ordered Zr0.75Ti0.25SnO3 in Pm, monoclinic; HSE06; calculated band gap in the presence of spin-orbit coupling 3.43 eV
Zr3CBi in Cmcm, orthorhombic; r²SCAN; total magnetic moment per atom 0.0 μ_B/atom
Y6Bi17FeO36 in P1, triclinic; r²SCAN; atomic volume 17 Å³/atom
CuInSeS in I212121, orthorhombic; r²SCAN; E_form of the lowest-energy stoichiometric antisite pair 0.87 eV
chalcopyrite silver gallium disulfide; r²SCAN; shear modulus 20 GPa; elastic modulus (E) 55 GPa [experimental value: shear modulus = 19 GPa, Young's modulus = 52 GPa]
LaGeSb in Cmcm; r²SCAN+rVV10; total magnetic moment per atom 0.0 μ_B/atom
D019 Fe3Sn; r²SCAN; total magnetic moment per atom 2.0 μ_B/atom [experimental value: net moment = 1.7 μB/atom (at 2 K, by SQUID magnetometry, on a single crystal)]
Ni4GeB(210) slab in P21/m, monoclinic; the study of adsorption in HSE06 (starting from r²SCAN's structures); HSE06-calculated chlorine adsorption energy ΔE_Cl -1.307 eV
Ca6ZrO8 in Fm-3m; r²SCAN; shear modulus 73 GPa; elastic modulus (E) 180 GPa
V2Sb in I4/mmm, tetragonal; r²SCAN; formation energy from the elements -0.3 eV atom⁻¹
K6Si2O7 in P21/c, monoclinic; r²SCAN; atomic volume 17 Å³/atom [experimental value: volume = 17.05 Å³/atom (diffraction)]
ReSbO6 in P4/mmm, tetragonal; r²SCAN; atomic volume 14 Å³/atom